DFT results

1. TaNi₅ in F4̄3m, no. 216, -1.2% axial strain in the [111] direction: PET-MAD-S 1.6 (machine-learned potential) (remark: without LO-TO splitting) maximum zone-center phonon frequency (no LO-TO splitting) 461 cm⁻¹
2. α-Sn in Fd-3m, +0.5% biaxial strain in the (110) plane: GFN1-xTB (tight binding) (remark: without LO-TO splitting) maximum zone-center phonon frequency (no LO-TO splitting) 214 cm⁻¹ [experiment: Sn (diamond cubic (alpha-Sn), Fd-3m): highest zone-centre phonon 198 cm⁻¹ (film, 300 K, Raman spectroscopy)]